* F3 Mn1 (Pm-3m, No. 221): PBEsol volume 13.9 Å^3/atom [measured: F3 Mn1 (C2/c): volume 12.55 Å³/atom (diffraction)]
* La2Cu2Ag (Immm): PBEsol volume 21.5 Å^3/atom
* Ga2 Ir2 Mg1 (P4/mbm, No. 127): OFR2 volume 14.9 Å^3/atom
* TiIr5 (F-43m): PBEsol volume 15.3 Å^3/atom
* Hf1 P1 Pd1 (P-62m, No. 189): TM volume 15.4 Å^3/atom
* Co1 Pt1 Ti6 (I4/mmm, No. 139), -2% isotropic strain within the (001) plane: PBEsol volume 15.0 Å^3/atom
* Ag1 O5 Te2 (C2/c, No. 15): rev-vdW-DF2 volume 15.1 Å^3/atom
* C2 Ni3 (P4/mbm, No. 127), P = 6 GPa: PBEsol volume 8.5 Å^3/atom
* Co4 Cr1 Ga3 (P4/mmm, No. 123): r2SCAN volume 11.6 Å^3/atom
* K1 Lu1 O2 (P63/mmc, No. 194): r2SCAN volume 15.3 Å^3/atom
* Ti4GaS8 (F-43m): PET-OMat-S (machine-learned potential) volume 19.4 Å^3/atom
* Cd1 Ga1 Gd1 (P63/mmc, No. 194): PBEsol volume 22.0 Å^3/atom
* BaPb3 (R-3m), +0.8% biaxial strain in the (0001) plane: PBEsol volume 32.8 Å^3/atom
* Mg7 S2 Se2 Te3 (R3m, No. 160): r2SCAN volume 28.1 Å^3/atom
* C2 Ge1 Si3 (Cmc21, No. 36), +0.5% uniaxial strain parallel to [100]: r2SCAN volume 13.2 Å^3/atom
* Ni2 Np1 Si2 (I4/mmm, No. 139), +1.5% isotropic strain within the (110) plane: SevenNet-0 (machine-learned potential) volume 14.8 Å^3/atom